Calculated properties

Calculations on SnPd2Gd2 in P4/mbm, #127 with PBE+U yield a lattice parameter a of 7.817 Å and a unit-cell parameter c of 3.755 Å.
Calculations on NbSb2 in C2/m, #12 (+1.6% biaxial strain parallel to (010)) with DFT-r2SCAN yield a lattice parameter a of 10.45 Å, a cell length b of 3.632 Å, a unit-cell parameter c of 8.532 Å, a mass per unit volume of 7.974 g/cm³, a nearest-neighbor distance averaged over all atoms of 2.886 Å and a shortest Sb nearest-neighbour distance of 2.854 Å. When NbSb2 (C2/m) is measured, a = 10.233, b = 3.63, c = 8.329 Å (powder X-ray diffraction, on the paper's own axes). When unstrained NbSb2 (monoclinic, C2/m) is measured, the density is 8.22 g/cm³.
Calculations on ordered In0.75Al0.25P in Pmm2, #25 with DFT-PBE yield a lattice parameter a of 4.127 Å, a cell length b of 8.265 Å, a unit-cell parameter c of 5.835 Å, a mass per unit volume of 4.133 g/cm³ and a nearest-neighbor distance averaged over all atoms of 2.480 Å.
Calculations on MnCrO4 in P21/m, #11 ([001] axis strained uniaxially by -1.6%) with DFT-PBEsol yield a lattice parameter a of 4.684 Å, a cell length b of 2.875 Å, a unit-cell parameter c of 8.971 Å, a mass per unit volume of 4.700 g/cm³, a nearest-neighbor distance averaged over all atoms of 1.877 Å and a shortest O nearest-neighbour distance of 1.867 Å.
With DFT-PBEsol, we obtain for ordered TiSi0.625Ge0.375 in P2/m, #10 (+4.5% biaxial strain parallel to (001)) a lattice parameter a of 4.521 Å, a cell length b of 3.779 Å, a unit-cell parameter c of 14.44 Å, a mass per unit volume of 5.029 g/cm³, a nearest-neighbor distance averaged over all atoms of 2.601 Å and a shortest Ti nearest-neighbour distance of 2.568 Å.
With DFT-PBEsol, we obtain for MgZn3O4 in Cm (+0.5% uniaxial strain along [001]) a lattice parameter a of 11.80 Å, a cell length b of 3.248 Å, a unit-cell parameter c of 5.637 Å, a mass per unit volume of 4.973 g/cm³, a nearest-neighbor distance averaged over all atoms of 1.970 Å and a shortest Mg nearest-neighbour distance of 1.960 Å.
With DFT-PBEsol, we obtain for ordered Hf0.25Ti0.75Si in Pm, #6 a lattice parameter a of 5.041 Å, a cell length b of 3.658 Å, a unit-cell parameter c of 6.575 Å, a mass per unit volume of 5.951 g/cm³, a nearest-neighbor distance averaged over all atoms of 2.496 Å and an interaxial angle β in the conventional cell of 90.54 °.
With DFT-PBEsol, we obtain for Ni8PtCoFe2 in Amm2, #38 ([001] axis strained uniaxially by -1.2%) a lattice parameter a of 3.556 Å, a cell length b of 4.979 Å, a unit-cell parameter c of 14.79 Å, a mass per unit volume of 10.59 g/cm³, a nearest-neighbor distance averaged over all atoms of 2.418 Å and a shortest Pt nearest-neighbour distance of 2.490 Å.
Calculations on ZnGeSi2N4 in I-4, #82 (at 8 gigapascals) with DFT-r2SCAN yield a lattice parameter a of 4.655 Å, a unit-cell parameter c of 7.964 Å, a mass per unit volume of 4.816 g/cm³, a nearest-neighbor distance averaged over all atoms of 1.835 Å and a mean distance between the zinc site and the 4 closest atoms of 2.099 Å.
Calculations on beta-Si3N4 in P63/m, #176 (at 10 gigapascals) with DFT-r2SCAN yield a lattice parameter a of 7.509 Å, a unit-cell parameter c of 2.872 Å, a mass per unit volume of 3.322 g/cm³, a nearest-neighbor distance averaged over all atoms of 1.711 Å, a shortest Si nearest-neighbour distance of 1.709 Å and a longest Si–neighbour distance in the first coordination sphere of 1.715 Å. When Si3N4 (β (hP14), P63/m) at ambient pressure is measured, a = 7.608, c = 2.911 Å. When Si3N4 (β, P63/m) at ambient pressure is measured, the density is 3.187 g/cm³ (X-ray density).
With DFT-PBEsol, we obtain for PbBa in Cmcm, #63 a lattice parameter a of 5.306 Å, a cell length b of 12.67 Å, a unit-cell parameter c of 4.792 Å, a mass per unit volume of 7.105 g/cm³ and a nearest-neighbor distance averaged over all atoms of 3.375 Å. In the lab, it shows a = 5.29, b = 12.6, c = 4.78 Å (on the paper's own axes).
Calculations on VZrSiGe in Pmm2, #25 with DFT (LDA) yield a lattice parameter a of 3.583 Å, a cell length b of 7.247 Å, a unit-cell parameter c of 4.803 Å, a mass per unit volume of 6.468 g/cm³ and a nearest-neighbor distance averaged over all atoms of 2.538 Å.
With r2SCAN+rVV10, we obtain for GaBAsP in R3m, #160 ([1-100] axis strained uniaxially by +0.75%) a lattice parameter a of 3.628 Å, a unit-cell parameter c of 17.87 Å, a mass per unit volume of 4.580 g/cm³, a nearest-neighbor distance averaged over all atoms of 2.094 Å, a shortest As nearest-neighbour distance of 2.190 Å and a longest As–neighbour distance in the first coordination sphere of 2.431 Å.
Calculations on TiScO3 in Pm-3m, #221 (at 4 gigapascals) with DFT-PBEsol yield a lattice parameter a of 3.776 Å, a mass per unit volume of 4.345 g/cm³, a nearest-neighbor distance averaged over all atoms of 2.044 Å and a mean distance between the scandium site and the 12 closest atoms of 2.670 Å.
With DFT-PBEsol, we obtain for ScInN2 in R-3m (+0.75% biaxial strain in the (0001) plane) a lattice parameter a of 3.276 Å, a unit-cell parameter c of 15.50 Å, a mass per unit volume of 6.492 g/cm³, a nearest-neighbor distance averaged over all atoms of 2.272 Å, a shortest Sc nearest-neighbour distance of 2.253 Å and a longest Sc–neighbour distance in the first coordination sphere of 2.253 Å.
With DFT-PBEsol, we obtain for B2 RuTi (at 6 gigapascals) a lattice parameter a of 3.019 Å, a mass per unit volume of 8.986 g/cm³, a nearest-neighbor distance averaged over all atoms of 2.615 Å, a shortest Ru nearest-neighbour distance of 2.615 Å, a longest Ru–neighbour distance in the first coordination sphere of 2.615 Å and a volume strain εV of -2.415 %. In experiments on RuTi (Pm-3m) at ambient pressure, a = 3.06 Å.